compound, symmetry, functional, result, measured
Rh-Cu-Al compound RhCuAl3, I4mm, mBEEF, N(E) within ~0.2 eV of E_F 0.330 states/eV per atom, -
C3GeSi5Sn, Cm, OFR2, formation energy from the elements 0.18 eV/atom, -
Cs2HfI6 (cesium hafnium iodide), Fm-3m, r²SCAN, volume 45.6 Å³ per atom, volume = 43.46 Å³/atom (diffraction)
Ba2La2O2S3, C2/m, r²SCAN, volume 26.1 Å³ per atom, -